Calculated properties

CsCoSiO4 in Pna2_1
functional: PBE+U
largest atomic spin magnetic moment: 3.050 Bohr magnetons

Li3CrB2O6 in P2_1/c
functional: PBE+U
largest atomic spin magnetic moment: 2.940 Bohr magnetons

NiAs-type chromium antimonide, spins antiparallel between neighbouring (0001) planes
functional: DFT-PBEsol
largest atomic spin magnetic moment: 2.597 Bohr magnetons
intraband plasma frequency ωp (isotropic average): 2.464 eV
in-plane Drude plasma frequency: 2.588 eV
unscreened plasma frequency along c: 2.194 eV
direction-averaged ρλ: 33.18 10⁻¹⁶ Ω m²
basal-plane ρλ: 30.45 10⁻¹⁶ Ω m²
lab value: CrSb (hexagonal, P63/mmc): ordered moment 2.7 μB (for Cr, neutron diffraction)

Sr2TiMnO6 in P4/mmm, (001) plane strained biaxially by +0.8%
functional: SCAN
remark: not the ground state
largest atomic spin magnetic moment: 2.620 Bohr magnetons

Rh2Ni7Cu19 in P4mm
functional: DFT-PBE
largest atomic spin magnetic moment: 0.660 Bohr magnetons

Fe2IrPd in P4/mmm
functional: DFT-r2SCAN
largest atomic spin magnetic moment: 3.256 Bohr magnetons

Mn3SSe2 in C2/m, (010) plane strained biaxially by +1.5%
functional: LAK
largest atomic spin magnetic moment: 4.320 Bohr magnetons

Mg4GdCu in Cmmm
functional: PBE+U
largest atomic spin magnetic moment: 6.970 Bohr magnetons

RbLiVO3 in Cmcm
functional: DFT-r2SCAN
largest atomic spin magnetic moment: 1.030 Bohr magnetons

Li3MnO3 in P4_2/mnm
functional: PBE+U
largest atomic spin magnetic moment: 3.800 Bohr magnetons

Ti4MnBi2 in I4/mcm
functional: DFT-PBE
largest atomic spin magnetic moment: 0.790 Bohr magnetons

BiNiO2F2 in C2/c
functional: PBE+U
largest atomic spin magnetic moment: 1.870 Bohr magnetons

maricite sodium manganese phosphate, (100)-plane biaxial strain: -1.5%, cell clamped out of plane
functional: DFT-r2SCAN
remark: not the ground state
largest atomic spin magnetic moment: 4.174 Bohr magnetons
strain energy: 3.701 meV per atom
average in-plane normal stress (+ tensile, − compressive): -3.475 GPa

Ca2MnSi3 in P6/mmm
functional: DFT-PBE
largest atomic spin magnetic moment: 3.780 Bohr magnetons

TiVO4, sheet
functional: DFT-PBEsol
remark: doubtful
largest atomic spin magnetic moment: 0.919 Bohr magnetons

BaMnO3 in R3m, +4.5% biaxial strain in the (0001) plane
functional: DFT-r2SCAN
largest atomic spin magnetic moment: 2.795 Bohr magnetons
average in-plane normal stress (+ tensile, − compressive): 10.24 GPa
lab value: unstrained BaMnO3 (P63/mmc): ordered moment 1.31 μB (for Mn, 1.7 K, neutron powder diffraction)